First-principles data

MgZnO2 (Cm, monoclinic) (under biaxial strain of +0.5% in the (010) plane) was studied in DFT-PBEsol, where its mean electron effective mass equals 0.26 electron masses.
A two-dimensional crystal of WS2 (strained +1% along both in-plane axes) was studied in DFT-PBEsol, where its electron affinity equals 3.99 eV.
Within DFT-PBEsol, a two-dimensional crystal of W2Te3S (strained -1.5% along both in-plane axes) is found to have an energy relative to the unstrained cell of 6.471 meV/atom and a mean in-plane stress, positive in tension of -2.021 N/m.
Within DFT-PBE, Ti4Al2CN (P-3m1) is found to have a formation energy of -0.99 eV per atom.
YLuAl2O6 (P-3m1) was studied in DFT-r2SCAN, where its mean electron effective mass equals 0.40 electron masses.
Within DFT-PBEsol, AuIn3 (I4/mmm) is found to have a formation energy of -0.03 eV per atom.
Within DFT-r2SCAN, a two-dimensional crystal of Ge2CrWTe6 is found to have a net magnetic moment of 0.59 μB per atom.
Within PET-MAD-S 1.6 (machine-learned potential), B2 MgY (Pm-3m) is found to have a volume of 27.8 Å³ per atom. As measured, it has a volume of 27.37 Å³/atom (diffraction).
Within PET-OMat-S (machine-learned potential), B20 CoSi is found to have a volume of 10.9 Å³ per atom.
TiSiC2 (P3m1, trigonal) was studied in PET-OMat-S (machine-learned potential) (remark: without LO-TO splitting), where its highest zone-center phonon frequency equals 808 cm⁻¹.
ScCu2GaO4 (P312, trigonal) was studied in DFT (LDA), where its hole mass (harmonic mean over directions) equals 2.719 m_e.
Within DFT-PBEsol, a sheet of MoO3 is found to have an electron affinity of 6.82 eV.